10H-ZnS, (10-10)-plane biaxial strain: -1.6%; PET-MAD-S 1.6 (machine-learned potential); energy relative to the unstrained cell: 4.127 meV/atom; mean in-plane stress, positive in tension: -2.163 GPa
monoclinic NbW₂Mo₃ (C2/m), (001)-plane biaxial strain: +1.6%; PET-MAD-S 1.6 (machine-learned potential); energy relative to the unstrained cell: 8.699 meV/atom; mean in-plane stress, positive in tension: 5.331 GPa
B82 Ni₂In, at p = 12 GPa; PBE; lattice constant a: 4.220 Å; lattice constant c: 5.112 Å; density: 9.780 g/cm³; mean distance to the nearest neighbour: 2.476 Å; shortest distance from In to its first shell of neighbours: 2.437 Å; longest distance from In to its first shell of neighbours: 2.751 Å; vs observed: Ni2In (β, B8, P63/mmc) at ambient pressure: a = 4.19, c = 5.15 Å
rock-salt NbC (Fm-3m); PBE; volume: 11.3 Å³ per atom; vs observed: volume = 11.16 Å³/atom (diffraction)
Mg6S3Te2Se (P31m), +1% biaxial strain in the (0001) plane, other dimensions held; PBE; mean distance to the nearest neighbour: 2.551 Å; shortest distance from Te to its first shell of neighbours: 2.760 Å; longest distance from Te to its first shell of neighbours: 2.836 Å
MoSe₂, isolated sheet; HSEsol; electron affinity: 3.88 eV
rhombohedral ScInAl₂O₆ (R3), +2% biaxial strain in (11-20), no Poisson relaxation; PBEsol; lowest optical phonon at the zone centre (negative if imaginary): 166.1 cm⁻¹
orthorhombic CoP; r2SCAN; computed band gap: 0.00 eV
hexagonal ReGa₂ (P6₃/mmc); PBEsol; resistivity times mean free path, ρλ (along c): 20.43 10⁻¹⁶ Ω m²
trigonal PdCo₂ (P-3m1); PBE; density: 9.875 g/cm³; mean distance to the nearest neighbour: 2.495 Å; lattice constant a: 2.629 Å; lattice constant c: 6.301 Å; mean distance from the Pd site to its 12 nearest neighbours: 2.652 Å
orthorhombic NdOCl (Cmme); PBE; lattice constant a: 5.661 Å; lattice constant b: 5.696 Å; lattice constant c: 6.931 Å; density: 5.816 g/cm³; mean distance to the nearest neighbour: 2.604 Å
orthorhombic CoMnAs₂ (Pmn2₁); LAK; magnetic moment: 1.02 μB per atom